{"formula": "fcc Ir", "sg": "Fm-3m", "xc": "optB86b-vdW", "density of electronic states g(E) within roughly 0.2 eV on either side of the Fermi level [states/eV per atom]": 0.938, "average vF [10⁵ m/s]": 7.775, "intraband plasma frequency ωp (isotropic average) [eV]": 10.44, "product of resistivity and electron mean free path, averaged over directions [10⁻¹⁶ Ω m²]": 3.747, "expt.": "Ir (Fm-3m): product of resistivity and mean free path 3.8 10⁻¹⁶ Ω m² (film, 295 K, by Fuchs' model, Fuchs-Sondheimer fit of resistivity against thickness)"}
{"formula": "ZrHg3", "sg": "Pm-3m, cubic", "xc": "PBEsol", "density of electronic states g(E) within roughly 0.2 eV on either side of the Fermi level [states/eV per atom]": 0.830, "average vF [10⁵ m/s]": 4.022, "G_Hill [GPa]": 32.67, "Young's modulus E in the Hill approximation [GPa]": 88.61, "elastic stiffness coefficient c11 [GPa]": 125.4, "elastic stiffness coefficient c12 [GPa]": 91.34}